DFT results

compound & space group & theory & remark & result & measured \\
\hline
RbEuF$_{3}$ & Pnma & DFT-PBE & - & atomic volume 21.2 A^3/atom & - \\
Cs$_{2}$AgF$_{4}$ & Cmce & r²SCAN+rVV10 & - & atomic volume 20.6 A^3/atom & Cs2AgF4 (I4/mmm): volume 21.27 Å³/atom (diffraction) \\
Mg$_{3}$Ru$_{4}$Sb$_{3}$ & I4/mmm & DFT-r2SCAN & - & formation energy -0.30 eV/atom & - \\
Na2PtH6 & Fm-3m & DFT-r2SCAN & - & elastic shear modulus 17.7 GPa; E-modulus 43 GPa & - \\
barium beryllium fluoride & I4$_{1}$/a & DFT-r2SCAN & - & formation energy -3.90 eV/atom & - \\
Ca$_{2}$Fe$_{2}$RuO$_{8}$ & C2 & DFT-r2SCAN & - & atomic volume 12.3 A^3/atom & - \\
AuTaO$_{4}$ & C2/c & DFT-r2SCAN & - & density 9.09 g/cm^3; energy relative to competing phases 55 meV atom⁻¹; atomization energy per atom 5.60 eV/atom & - \\
Ca$_{2}$ScSbO$_{6}$ & R3 & r²SCANh & - & calculated bandgap 5.77 eV & - \\
KCdP & P-6m2 & an optimally tuned hybrid with spin-orbit coupling & - & calculated bandgap 1.00 eV & - \\
Ca3MoP3 & R-3 & DFT-r2SCAN & - & formation energy -1.07 eV/atom & - \\
Hf3Nb2N4 & R-3m & DFT-r2SCAN & - & atomic volume 12.3 A^3/atom & - \\
Au$_{2}$CdSn$_{7}$ & R3m & DFT-PBEsol & - & density 7.59 g/cm^3; D(E$_{F}$) 0.28 per eV per atom & - \\
Gd$_{2}$Cu$_{10}$P$_{7}$ & R$\bar{3}$m & DFT-r2SCAN & the magnetic order is undecided & net spin moment 0.00 μB/atom & - \\
Ca$_{3}$Zn & Cmcm & DFT-r2SCAN & - & density 2.24 g/cm^3 & density 2.2 g/cm³ (Re3B type, X-ray density, X-ray diffraction) \\
nickel monoboride & Pnma & DFT-r2SCAN & - & atomic volume 7.9 A^3/atom & NiB (Cmcm): volume 8.02 Å³/atom (diffraction) \\
vanadium(III) oxyfluoride & Pmn2$_{1}$ & r²SCANh & - & atomic volume 10.9 A^3/atom & - \\
ZnPdPt$_{2}$O$_{6}$ & Cmmm & DFT-HSE06 & - & calculated bandgap 2.18 eV & - \\
La$_{2}$Be$_{2}$TiO$_{7}$ & C2/c & DFT-r2SCAN & - & calculated direct gap E$_{g}$^dir 3.37 eV & - \\
double perovskite K$_{2}$LiScF$_{6}$ & - & DFT-HSE06 & - & atomic volume 13.7 A^3/atom & - \\
CrO(SO$_{4}$) & P$\bar{1}$ & r²SCAN+rVV10 & - & formation energy -1.72 eV/atom & - \\
Ba2Fe2Al2H13 & P3m1 & DFT-r2SCAN & - & density 4.10 g/cm^3; energy relative to competing phases 18 meV atom⁻¹; atomization energy per atom 2.99 eV/atom & - \\
Rb$_{2}$FeI$_{4}$ & P2$_{1}$/m & r²SCAN+rVV10 & - & net spin moment 0.00 μB/atom & - \\
SrHfP$_{2}$ & R$\bar{3}$m & r²SCAN+rVV10 & - & formation energy -1.41 eV/atom & - \\
Li3Tl2 & R-3m & DFT-r2SCAN & - & net spin moment 0.00 μB/atom & - \\
SrHgCdF$_{6}$ & P$\bar{6}$2c & DFT-HSE06 & - & calculated bandgap 4.42 eV & - \\
Hg$_{2}$HfF$_{8}$ & P2$_{1}$/c & a learned potential, on a structure that the potential relaxed and DFT didn't & - & mean atomic volume of the structure optimised with a machine-learned potential and not with DFT 12.94 A^3/atom; MLIP formation energy (MLIP-relaxed structure, no DFT relaxation) -2.656 eV/atom; energy relative to competing phases from a machine-learning potential, on a geometry optimized with the potential but not with DFT 21 meV atom⁻¹ & - \\
Pb$_{3}$Mg$_{3}$(TeO$_{6}$)(PO$_{4}$)$_{2}$ & P321 & r²SCAN+rVV10 & - & density 5.82 g/cm^3; energy relative to competing phases -1 meV atom⁻¹; atomization energy per atom 5.03 eV/atom & density 5.763 g/cm³ (trigonal, X-ray density, X-ray diffraction) \\
GdAsS & Pnma & DFT-r2SCAN & - & calculated bandgap 0.00 eV & - \\
super-tetragonal bismuth iron oxide & - & r²SCAN+U & - & largest atom-resolved magnetic moment 3.73 Bohr magnetons; saturation magnetization 0.00 T; energy change from FM to the most stable non-FM ordering -139 meV per magnetic atom & BiFeO3 (R3c): ordered moment 3.8 μB (for Fe, approximate), saturation magnetisation 0.0146 T (nanostructure, 300 K, weak ferromagnetism, nanocrystalline film, from hysteresis loop) \\
Na$_{6}$Sn$_{2}$S$_{7}$ & C2/c & DFT-r2SCAN & - & formation energy -1.09 eV/atom & - \\
LaPtAl & P2$_{1}$3 & DFT-r2SCAN & - & net spin moment 0.00 μB/atom & - \\
K$_{2}$FeP$_{2}$ & Ibam & DFT-r2SCAN & - & net spin moment 0.00 μB/atom & - \\